MACE-MPA-0 (machine-learned potential) run on aluminium arsenide, -2% (001) biaxial strain finished: cell volume per atom = 23.0 Å³ per atom [experimental value: unstrained AlAs (F-43m): volume 22.67 Å³/atom (diffraction)]